r2SCAN run on Rb2CdI3Cl (Immm) finished: atomic volume = 41.3 A^3/atom
PBEsol run on Sr2AgCuSe4 (C2/m) finished: mass per unit volume = 5.258 g/cc, average nearest-neighbour interatomic distance = 2.573 Å, unit-cell edge length a = 8.311 Å, b = 11.57 Å, length of lattice vector c = 4.354 Å, conventional unit cell angle β = 90.87 °
HISS run on WAl5 (R32), +3.6% [1-100] uniaxial strain, lateral dimensions fixed finished: minimum optical phonon frequency ω_min at the Γ point (imaginary modes negative) = 148.1 cm-1
PBEsol+DMFT run on Ta2Ni (I4/mmm) finished: largest lasting magnetic moment of any d shell in the paramagnetic regime = 0.059 μ_B, largest instantaneous d-electron local moment = 1.040 μ_B, quasi-particle mass in units of the bare band mass = 1.086
HSE06 run on Ta3Ir5 (Amm2) finished: DOS within ~0.2 eV of E_F = 0.350 states/eV per atom
PBEsol run on NaKO (R3m) finished: K_0 = 31 GPa
PBEsol run on Ag2Cu5Al (I4/mmm), on the lattice of Ag2Zn5Al finished: DOS within ~0.2 eV of E_F = 0.275 states/eV per atom
r2SCAN run on ordered Ni2Ge0.5Si0.5 (P4/mmm) finished: E_form = -0.26 eV atom⁻¹
PBEsol run on BaPbW2O8 (I-4m2) finished: C33 = 140.2 GPa, C44 = 7.05 GPa, ν_H = 0.400, longitudinal wave velocity of the polycrystalline aggregate = 3.530 km/s, polycrystalline transverse sound velocity = 1.441 km/s, Debye temperature Θ_D from the average sound velocity = 185.1 K
PBEsol run on Ir2Te (P63/mmc) (remark: without LO-TO splitting) finished: maximum zone-center phonon frequency (no LO-TO splitting) = 159 cm-1
evGW@r²SCAN run on tetradymite-type Bi2Te2Se (R-3m), [1-100] axis strained uniaxially by +3% finished: theoretical energy gap = 0.51 eV; vs measured: unstrained Bi2Te2Se (kawazulite, rhombohedral tetradymite-type, R-3m): band gap 0.3 eV (single crystal, 295 K, infrared reflectance with Kramers-Kronig analysis)
HSE06 run on MoPdNi2Ge2 (P4mm), [001] axis strained uniaxially by -1.5% finished: DOS within ~0.2 eV of E_F = 0.488 states/eV per atom, strain energy per atom = 1.866 meV/atom, uniaxial normal stress (compression negative) = -2.917 GPa
HSEsol run on LiTlS (P3m1), under +2.25% shear between [0001] and [1-100] finished: theoretical energy gap = 1.80 eV
r2SCAN run on Ni3Cu (I4/mmm) finished: DOS within ~0.2 eV of E_F = 0.844 states/eV per atom, avg. Fermi velocity v_F = 3.011 10⁵ m/s, degree of spin polarisation around E_F = -63.68 %, largest atomic spin magnetic moment = 0.733 μ_B
HSE12s run on AuSnSb (P3m1) finished: minimum optical phonon frequency ω_min at the Γ point (imaginary modes negative) = 81.71 cm-1
PET-OMAD-S (machine-learned potential) run on Mg4HgSTe4 (R3m) finished: minimum optical phonon frequency ω_min at the Γ point (imaginary modes negative) = 16.50 cm-1
PET-OMAD-S (machine-learned potential) run on Na4Zn (I4/mmm) finished: K_0 = 10 GPa
LDA run on Cd2SbI (I-42d) finished: E_form = -0.30 eV atom⁻¹
r²SCAN+rVV10 run on FeB-type LaSi (Pnma) finished: atomic volume = 25.6 A^3/atom; vs measured: volume 25.16 Å³/atom (diffraction)
r2SCAN run on Mg2CoSn (P63/mmc), [11-20] axis strained uniaxially by +2% finished: unit-cell edge length a = 4.388 Å, length of lattice vector c = 8.624 Å, mass per unit volume = 5.155 g/cc, average nearest-neighbour interatomic distance = 2.672 Å, shortest center-to-vertex distance in the Co coordination polyhedron = 2.531 Å, longest Co bond length in the first coordination shell = 2.988 Å
HSE06 run on K2HfNbO6 (Fm-3m) finished: DOS within ~0.2 eV of E_F = 0.444 states/eV per atom
DD-r²SCANH run on geikielite (magnesium titanate) (R-3), -4.5% [0001] uniaxial strain, lateral dimensions fixed finished: theoretical minimum direct energy gap = 6.021 eV; vs measured: unstrained MgTiO3 (R-3): band gap 3.7 eV (298 K)
PBEsol run on ZrTaSn2S8 (C2/m) (remark: without LO-TO splitting) finished: maximum zone-center phonon frequency (no LO-TO splitting) = 348 cm-1
HSEsol run on Al3GaSiO8 (Cm) finished: theoretical energy gap = 5.97 eV